CuAl3As2Se2 (space group P-4m2), gap: HSE06, wavelength: 1550, thickness: 500 by an independent-particle absorption spectrum (r²SCAN, shifted to HSE06's gap) → calculated absorption onset relative to the band gap 0.21 eV, refractive index at 1550 nm 2.68, optical anisotropy Δn (1550 nm) 0.040
TiV5C4 (space group C2/m) by r²SCAN → calculated density 5.55 g/cm3, energy relative to competing phases 80 meV per atom, cohesive energy per atom 6.45 eV per atom, Fermi-level density of states 0.52 per eV per atom
Pb₂La₄I₂Cl (space group P3̄m1) by isotropic Eliashberg theory in r²SCAN → isotropic Eliashberg Tc 0.0 K
LaLuS3 (space group Pnma) by HSE → calculated energy band gap 3.38 eV
chalcopyrite copper gallium telluride by r²SCAN+rVV10 → average sound velocity vm 2.40 km s⁻¹, longitudinal sound velocity along the fastest direction 4.26 km s⁻¹, minimum sound velocity over all directions 1.74 km s⁻¹, polycrystalline specific acoustic impedance ρv_L 23.9 MRayl, minimum lattice thermal conductivity at 300 K (Cahill model) 0.49 W/m·K; vs measured: mean speed of sound 2.364 km/s (polycrystal, 295 K, ultrasonic pulse-echo)
cubic magnesium silicide by r²SCAN → formation enthalpy -0.20 eV per atom; vs measured: formation enthalpy -67 kJ/mol
copper magnesium vanadium oxide (CuMg₂V₂O₈) (space group P2₁/c) by r²SCAN+U (remark: with a line 94% as strong at 658 cm⁻¹) → position of the strongest IR band 809 cm⁻¹
gadolinium tungsten oxide (Gd₆WO₁₂) (space group R3̄) by r²SCAN → average volume per atom 14.1 Å³ per atom
HfNb2Mo (space group Fm-3m) by r²SCAN → compression modulus 173 GPa
Bi5S7 (space group C2/m) by r²SCAN → photon-energy span of the optically clear window above the lowest-lying plasmon mode 0.00 eV, spectral bandwidth of optical hyperbolicity 0.00 eV, CIELAB chroma 7, lightness L* 70, CIE a* -1, yellowness (b*) -7
BaGe₆N₈(301) slab (space group Imm2) by r²SCAN → γ_surf 1.49 J/m^2
Hf5Te4 (space group I4/m) by r²SCAN+rVV10 → calculated density 10.86 g/cm3, energy relative to competing phases 10 meV per atom, cohesive energy per atom 5.57 eV per atom, Fermi-level density of states 0.57 per eV per atom
Sb2Te3 (space group R-3m) by DFT-LDA → magnetic moment per atom 0.00 Bohr magnetons per atom
Hf₃SiC₂(101̄0) slab (space group P6₃/mmc) by r²SCAN+rVV10 → E_vac − EF 3.45 eV
scandium beryllium arsenide (ScBe₃As₃) (space group R3̄) by r²SCAN+rVV10 → compression modulus 83 GPa
dolomite-type MgSn(BO₃)₂ by HSE06+D3 → magnetic moment per atom 0.00 Bohr magnetons per atom